Computed values

HfTi2Co3Ge2Si (Pm, No. 6) by PBE (remark: doubtful: it includes the strain energy of another functional's geometry) → mixing energy relative to Ti3Co3Ge2Si and Hf3Co3Ge2Si in the P3 structure 1.009 meV atom⁻¹
LiAgF2 (Pmn21, No. 31) by PET-MAD-S 1.6 (machine-learned potential) → atomic volume 13 A^3/atom
CdO (Fm-3m) by PBE → atomic volume 14 A^3/atom [experiment: volume = 12.94 Å³/atom (diffraction)]
Mo2S3Te (Cm), sheet, 2 layers by PET-OMat-S+D3(BJ) (machine-learned potential) → cleavage energy 0.5 J/m^2